Computed values

Calculations on In6MoTa (P4/mmm, tetragonal) (biaxial ε∥ = +1.5%, (100) plane) with PBE yield a lattice constant c of 9.532 Å, a mass per unit volume of 9.408 g/cm^3, a mean nearest-neighbor separation of 2.991 Å, a shortest Ta–neighbor distance in the first coordination shell of 2.991 Å, a maximum first-shell Ta–neighbour separation r_max of 3.244 Å and an out-of-plane strain ε⊥ for the (100) orientation of -1.445 %.

Calculations on IrPdSi2 (P21/m) with rVV10 yield an average DOS within approximately ±0.2 eV of the Fermi level of 0.237 states/eV per atom.

Calculations on LiF (Fm-3m) with GW (G0W0 from LDA) yield a calculated direct band gap of 14.87 eV. Experimentally, it has a band gap of 13.6 eV (NaCl structure).

With PBE, we obtain for C5Hf3Nb2 (R-3m, rhombohedral) (biaxial ε∥ = +2.4%, (0001) plane) an average DOS within approximately ±0.2 eV of the Fermi level of 0.256 states/eV per atom.

With MACE-MPA-0 (machine-learned potential), we obtain for a freestanding sheet of HfS3 a lowest zone-centre optic mode frequency (negative when imaginary) of 55.44 cm⁻¹.

With PBEsol, we obtain for rutile HfO2 (P42/mnm) (remark: without LO-TO splitting) a highest Γ-point phonon frequency of 799 cm⁻¹. When HfO2 (P21/c) is measured, the highest zone-centre phonon is 773 cm⁻¹ (Raman scattering).

With MS2, we obtain for a sheet of CdSe an EA of 4.55 eV.

With rev-vdW-DF2, we obtain for GaGeScTe4 (R3m, rhombohedral) (keeping the GeScSbTe4 lattice) an average DOS within approximately ±0.2 eV of the Fermi level of 0.460 states/eV per atom.

With r2SCANh, we obtain for HfO6Pb2Ti (Pmm2, orthorhombic) (biaxial ε∥ = +0.8%, (001) plane) (remark: doubtful: the k-points may have missed a band edge, or a crossing of bands) a calculated direct band gap of 3.514 eV.

Calculations on In2GaAl5N8 (P3m1) with PBE+D3 yield a calculated direct band gap of 1.025 eV.

With r2SCAN, we obtain for LiNbO3-type MgTiO3 (R3c) a V/N of 10.2 A^3/atom. Measurements on MgTiO3 (R-3) find a volume of 10.25 Å³/atom (diffraction).

With PBEsol, we obtain for ordered AlP0.5As0.5 (R3m, rhombohedral) a hole effective mass mh* harmonically averaged over directions of 0.279 mₑ, a VRH shear modulus G of 42.50 GPa, a VRH Young's modulus of 108.2 GPa, a single-crystal elastic constant C11 of 144.3 GPa and a single-crystal elastic constant C12 of 51.25 GPa.

With HSE06, we obtain for a freestanding sheet of ordered SnS1.5Se0.5 a calculated direct band gap of 1.927 eV.

Calculations on Cl6CsRbSn2 (P4/mmm, tetragonal) with HSE06@PBE yield a calculated band gap of 1.04 eV.

Calculations on Mg2Pt (Fm-3m, cubic) with PBE (remark: without LO-TO splitting) yield a highest Γ-point phonon frequency of 269 cm⁻¹.

Calculations on C5Ge3Sn3Ta5 (P3m1, trigonal) (at 2 GPa) with rev-vdW-DF2 yield a relative volume variation of -1.854 %.

Calculations on SZn (R3m, rhombohedral) with HSE06 yield a calculated direct band gap of 3.511 eV. Measurements on SZn (sphalerite, F-43m) find a band gap of 3.6 eV.

Calculations on BiInNi2 (Pmn2_1, orthorhombic) with PBEsol yield a maximum first-shell Ni–neighbour separation r_max of 2.924 Å.

With PBE, we obtain for PPbSY (P4/mmm, tetragonal) ((001)-plane biaxial strain: -4.5%, cell clamped out of plane) a mean nearest-neighbor separation of 2.774 Å, a shortest Y–neighbor distance in the first coordination shell of 2.774 Å and a maximum first-shell Y–neighbour separation r_max of 2.920 Å.

With PBE, we obtain for Na3ScI6 (Fm-3m) (at 1.5 GPa) a lattice parameter a of 11.59 Å, a mass per unit volume of 3.732 g/cm^3, a mean nearest-neighbor separation of 3.097 Å, a shortest Na–neighbor distance in the first coordination shell of 2.967 Å, a maximum first-shell Na–neighbour separation r_max of 4.099 Å and a relative volume variation of -8.354 %.

With PBEsol, we obtain for Mn2SeTe (P-6m2) (-2.4% uniaxial strain along [0001]) a ⟨vF⟩ of 3.181 10⁵ m/s, a largest on-site spin moment of 3.635 Bohr magnetons, an E_strained − E_unstrained of 3.052 meV per atom and a σ (uniaxial, tension positive) of -1.751 GPa.

Calculations on InGaSe2 (R3m) (at 4 GPa) with SevenNet-0+D3(BJ) (machine-learned potential) yield a lowest zone-centre optic mode frequency (negative when imaginary) of 34.62 cm⁻¹.

With GFN1-xTB (tight binding), we obtain for ordered Si0.5Ge0.5 (Pmm2, orthorhombic) (biaxial ε∥ = +3%, (001) plane) an E_strained − E_unstrained of 14.09 meV per atom and a half-trace of the in-plane stress tensor (compression negative) of 3.138 GPa.

With MACE-MPA-0 (machine-learned potential), we obtain for CoNi3Si4 (Pm, monoclinic) an enthalpy of formation of -0.53 eV per atom.